Formula, Space group, lab value, Functional, Heat of formation [eV per atom]
monoclinic FeIrO₄ (iron iridium oxide), P2/c, -, r2SCAN+U, -1.19
trigonal Nd-Mg-Bi compound NdMg₅Bi₄, P3̄m1, -, DFT-r2SCAN, -0.46
cubic Hf-Ni-Zn compound HfNi₁₂Zn₃, Im3̄m, -, DFT-PBEsol, -0.22
hexagonal Sr-Rh-Sn compound Sr₂Rh₁₂Sn₇, P6̄, -, DFT-r2SCAN, -0.47
tetragonal BaY₂PdO₅ (barium yttrium palladium oxide), P4/mbm, -, DFT-r2SCAN, -2.96
cubic ZrGe (zirconium germanide), P2₁3, -, DFT-r2SCAN, -0.56
tetragonal BaLa₂Sc₂O₇ (barium lanthanum scandium oxide), P4₂/mnm, -, DFT-r2SCAN, -3.69
CrB-type AlZr, Cmcm, formation enthalpy -106 kJ/mol (Knudsen effusion), DFT-r2SCAN, -0.52